Compound & Symmetry & Case & observed & Functional & Remark & Result \\
\hline
TmPO4 & I41/amd & - & a = 6.839, c = 5.986 Å (tetragonal) & r2SCAN0 & - & a-axis length 6.771 Å; cell parameter along the c axis 5.920 Å \\
Tl2Hg3S4 & C2/c & on the r2SCAN+rVV10 structure & - & HLE17 & - & computed direct gap E$_{g}$^dir 2.22 eV \\
wolframite-type MgWO4 & P2/c & - & a = 4.688 Å (single crystal, 293 K, single-crystal X-ray diffraction, on the paper's own axes) & r2SCAN+D4 & - & a-axis length 4.671 Å; b 5.669 Å; cell parameter along the c axis 4.912 Å; angle β between lattice vectors a and c 90.47 degrees \\
tetragonal CuBaSF & P4/nmm & - & - & B3LYP & - & average volume per atom 20.2 Å^3/atom \\
monoclinic H$_{4}$B$_{2}$O$_{4}$ & P2$_{1}$/c & - & H4B2O4 (phase not stated): formation enthalpy = -335.6 kcal/mol, or -1.455 eV/atom (single crystal, 298 K, reaction calorimetry) & r2SCAN0 & - & enthalpy of formation -1.45 eV atom⁻¹ \\
T′-neodymium cuprate & - & - & ordered moment = 0.4 μB (single crystal, for Cu, 78 K, neutron diffraction) & DFT (PBE) & 4f moments left out & spin magnetic moment of Cu 0.00 Bohr magnetons \\
Cs2ZnGe3S8 & P21/c & - & volume = 27.55 Å³/atom (293 K, diffraction) & DFT (PBEsol) & - & average volume per atom 27.8 Å^3/atom \\
orthorhombic CrCs$_{2}$O$_{4}$ & Pnma & - & formation enthalpy = -341.57 kcal/mol (298 K) & RPBE & - & enthalpy of formation -1.96 eV atom⁻¹ \\
D022 Ni$_{3}$V & I4/mmm & - & volume = 11.31 Å³/atom (diffraction) & r2SCAN+D3 & - & average volume per atom 10.7 Å^3/atom \\
beta-AgI & P6$_{3}$mc & - & band gap = 2.8 eV & HSEsol & - & computed energy band gap 2.38 eV \\
Gd(NO3)(OH)2 & P21 & - & - & DFT (PBE) & - & computed direct gap E$_{g}$^dir 3.12 eV \\
orthorhombic LaTe$_{3}$ & Cmcm & - & a = 4.405, c = 4.42 Å (on the paper's own axes) & B3LYP & it relaxed far from the starting structure & a-axis length 4.489 Å; b 34.611 Å; cell parameter along the c axis 4.490 Å \\
CdI2-type VCl$_{2}$ & P$\bar{3}$m1 & - & - & MS2 & in its own antiferromagnetic order & magnetic moment per atom 0.00 μB/atom \\
Cs2HgSn3S8 & P212121 & - & band gap = 2.72 eV (orthorhombic) & BLYP & it relaxed far from the starting structure & computed energy band gap 1.62 eV \\
scheelite-type MoSrO$_{4}$ & - & - & highest zone-centre phonon = 888 cm⁻¹ (spontaneous Raman) & PBE+D3 & without LO-TO splitting & ω$_{max}$(Γ) 879 1/cm \\
orthorhombic Cs$_{2}$SO$_{4}$ & Pnma & - & volume = 20.00 Å³/atom (diffraction) & r2SCAN meta-GGA & - & average volume per atom 20.4 Å^3/atom \\
hexagonal Be & P6$_{3}$/mmc & - & C33 = 336 GPa (hexagonal, single crystal, 298 K, adiabatic), C44 = 162.5 GPa (hcp, single crystal), C66 = 135.3 GPa (hexagonal) & DFT (PBEsol) & - & c$_{33}$ 387 GPa; c$_{44}$ 167 GPa; c$_{66}$ 146 GPa \\
orthorhombic Sr$_{2}$Si$_{5}$N$_{8}$ & Pmn2$_{1}$ & - & - & r2SCAN+D3 & - & a-axis length 5.689 Å; b 6.806 Å; cell parameter along the c axis 9.305 Å \\
rhombohedral Cr$_{2}$O$_{3}$ & R$\bar{3}$c & - & C33 = 362 GPa (eskolaite, 298 K), C44 = 159 GPa (eskolaite, 298 K) & BEEF-vdW & - & c$_{33}$ 305 GPa; c$_{44}$ 136 GPa; c$_{66}$ 93.3 GPa \\
cubic Laves phase Fe$_{2}$Zr & - & - & shear modulus = 73.9 GPa (polycrystal, sound velocities), Young's modulus = 186 GPa (polycrystal, sound velocities), Poisson's ratio = 0.26 (polycrystal, derived from the sound-velocity E and G of Okada et al.) & revPBE & - & polycrystalline shear modulus G 72.3 GPa; tensile modulus (isotropic) 185 GPa; isotropic Poisson's ratio 0.278; c$_{11}$ 216 GPa; c$_{12}$ 100 GPa; c$_{13}$ 100 GPa \\
rock-salt RbCl & Fm-3m & - & bulk modulus = 16 GPa (polycrystal, 298 K) & r2SCAN+rVV10 & - & bulk modulus 19 GPa \\
orthorhombic Cr$_{7}$C$_{3}$ & - & - & formation enthalpy = -149.2 kJ/mol (298 K, adiabatic oxygen combustion calorimetry) & RPBE & - & enthalpy of formation -0.06 eV atom⁻¹ \\
rutile ZnF$_{2}$ & - & - & bulk modulus = 109.57 GPa (rutile, 298 K, isothermal, Hill average of single-crystal constants, ultrasonic pulse) & r2SCANh & - & bulk modulus 120 GPa \\
cubic MoAg$_{2}$O$_{4}$ & Fd$\bar{3}$m & - & - & BLYP & the highest of several & longitudinal-optical (LO) phonon frequency at the Brillouin zone center 810 1/cm \\
D03 Fe3Ga & Fm-3m & - & a = 5.812 Å & HSE06+D3 & - & a-axis length 5.830 Å \\
orthorhombic Ta$_{3}$N$_{5}$ & Cmcm & - & a = 3.893, b = 10.264, c = 10.264 Å (diffraction, on the paper's own axes) & optB86b-vdW & - & a-axis length 3.891 Å; b 10.271 Å; cell parameter along the c axis 10.291 Å \\
B1 SrO & - & - & zone-centre LO phonon = 14.47 THz, or 482.7 cm⁻¹ (rock salt, 300 K, inelastic neutron scattering) & BLYP & - & frequency of the highest optical mode at Γ with LO–TO splitting 441 1/cm; longitudinal-optical (LO) phonon frequency at the Brillouin zone center 441 1/cm \\
layered VLiO$_{2}$ & - & - & - & RPBE & - & spin magnetic moment of V 1.31 Bohr magnetons \\
Na2In2GeSe6 & Cc & on the r2SCAN+rVV10 structure & band gap = 2.47 eV (powder, UV-vis-NIR diffuse reflectance) & HLE17 & - & computed energy band gap 1.85 eV \\
CrB-type NbB & - & - & a = 3.296, b = 8.722, c = 3.165 Å (polycrystal, 295 K, powder X-ray diffraction, on the paper's own axes) & r2SCANh & - & a-axis length 3.286 Å; b 8.729 Å; cell parameter along the c axis 3.164 Å \\
barringerite (Fe$_{2}$P) & - & - & a = 5.87, c = 3.46 Å (C22 type) & r2SCAN meta-GGA & - & a-axis length 5.783 Å; cell parameter along the c axis 3.403 Å \\
EuTiO3 & Pm-3m & - & EuTiO3 (I4/mcm): saturation moment per atom = 1.386 μB (powder, in a saturating field, 1.3 K, saturation magnetisation above 1.4 T) & rev-vdW-DF2 & in its own antiferromagnetic order & magnetic moment per atom 0.00 μB/atom \\